DFT results

1. monoclinic YNaC2O6 (C2), [100] axis strained by +1.6%, remaining dimensions unchanged: HSE06@PBE calculated minimum direct band gap 6.763 eV
2. IrNiGeSi (Pmn21): LDA atomic volume 13.6 Å^3/atom
3. tetragonal HfPbO3 (I4/m), +1% (001) biaxial strain: MACE-MPA-0 (machine-learned potential) atomic volume 17.9 Å^3/atom; vs experiment: unstrained HfPbO3 (Pbam): volume 14.10 Å³/atom (100 K, diffraction)
4. monoclinic TiSn2Pb3O9 (Pm): TPSS atomic volume 13.5 Å^3/atom
5. trigonal ordered InSe0.75S0.25 (P3m1): PBE0 calculated band gap 1.77 eV
6. rhombohedral SnSrO3 (R-3): PBEsol calculated band gap 2.85 eV; vs experiment: SnSrO3 (Pnma): band gap 4.1 eV
7. trigonal Cd6S5Se (P3m1): GLLB-SC calculated minimum direct band gap 1.908 eV
8. trigonal Sn2Si4C3Ge3 (P3m1), [1-100] axis strained by +1.6%, remaining dimensions unchanged: r²SCAN N(E) within ~0.4 eV of E_F 0.154 states/eV per atom
9. Si3P4 (I-43d): PBE atomic volume 18.8 Å^3/atom
10. monoclinic ordered Cd0.75Zn0.25Se (P2_1): PBE reciprocal of the direction-averaged inverse hole effective mass 0.215 mₑ
11. trigonal AlSc2Y3N6 (P3m1): PET-OMat-S (machine-learned potential) G_H 106.9 GPa, Young's modulus (Voigt–Reuss–Hill average) 265.9 GPa, stiffness matrix element C11 319.3 GPa, stiffness matrix element C12 115.8 GPa, stiffness matrix element C13 79.88 GPa, stiffness matrix element C33 365.7 GPa
12. Sr2SnGeF8 (P4mm): MS2 reciprocal of the direction-averaged inverse hole effective mass 3.569 mₑ
13. Mn6FePtN2 (P4/mmm): PBE (remark: doubtful) N(E) within ~0.2 eV of E_F 0.928 states/eV per atom, spin polarization around the Fermi energy 14.39 %, maximum site-projected spin moment 3.225 μB
14. trigonal ordered Mg0.5Zn0.5O (P3m1): PBE G_H 44.42 GPa, Young's modulus (Voigt–Reuss–Hill average) 118.9 GPa, relative energy vs. the Cm polymorph 1.44 meV/atom, isotropic aggregate V_S 3.286 km/s, elastic Debye temperature θ_D 476.0 K
15. cubic Ni2FeO4 (Fd-3m), +1% (001) biaxial strain: WC (remark: doubtful) atomic volume 9.2 Å^3/atom
16. MoSTe (R3m), +3% biaxial strain in the (0001) plane, other dimensions held: PBE+rVV10L strain-induced change in total energy 22.98 meV/atom, mean biaxial stress (tension positive) 5.461 GPa
17. cubic SnMgLa2O6 (Fm-3m), pressure: 10 GPa: HSE06 calculated minimum direct band gap 4.499 eV
18. tetragonal Nb2S5 (I4/mmm), pressure: 7.5 GPa: PET-OMat-S (machine-learned potential) atomic volume 26.6 Å^3/atom
19. monoclinic Mn2YO4 (C2/c): PBE (remark: not the ground state) length of lattice vector a 8.909 Å, b lattice parameter 8.712 Å, c-axis lattice parameter 6.366 Å, mass density 4.740 g/cm³, ⟨d_NN⟩ 2.022 Å, cell angle beta (conventional cell) 131.8 deg
20. monoclinic Ta2Nb2AsBi3 (C2), +2% (001) biaxial strain: r²SCAN N(E) within ~0.2 eV of E_F 0.276 states/eV per atom
21. orthorhombic Al3Co6TaTi2 (Pmm2): PBEsol magnetic moment 0.03 Bohr magnetons per atom
22. cubic MnTe (Fm-3m), +1.5% (111) biaxial strain: PBEsol (remark: not the ground state) atomic volume 22.2 Å^3/atom; vs experiment: unstrained MnTe (P63/mmc): volume 25.70 Å³/atom (300 K, diffraction)
23. zinc-blende CdTe, in the HgTe lattice: PBE+D3(BJ) G_H 12.75 GPa, Young's modulus (Voigt–Reuss–Hill average) 34.22 GPa, stiffness matrix element C44 17.77 GPa, isotropic aggregate V_S 1.519 km/s, elastic Debye temperature θ_D 153.7 K; vs experiment: unstrained CdTe (F-43m): shear modulus 14.2 GPa, Young's modulus 35.9 GPa (ceramic, 298 K, hot pressed), Debye temperature 160 K (calorimetric, limit T to 0 K); unstrained CdTe (zincblende, F-43m): C44 19.94 GPa (298 K), transverse speed of sound 1.7 km/s (300 K)
24. hexagonal AuLuGe (P6_3mc), +1% strain applied along the [0001] axis: SCAN atomic volume 19.4 Å^3/atom; vs experiment: unstrained AuLuGe (P63mc): volume 19.68 Å³/atom (diffraction)